NiGeSi2P4 (I-4)
functional: DFT-HSE06
formation energy: -0.26 eV/atom

Ti9O2N8 (C2/m)
functional: DFT-r2SCAN
formation energy: -2.14 eV/atom

příbramite (CuSbSe2) (Pnma)
functional: r2SCAN+rVV10
formation energy: -0.25 eV/atom
experiment: formation enthalpy -98.49 kJ/mol, or -0.2552 eV/atom (powder, 298 K, EMF)

Zr3TaN4 (Cmmm)
functional: DFT-r2SCAN
formation energy: -1.71 eV/atom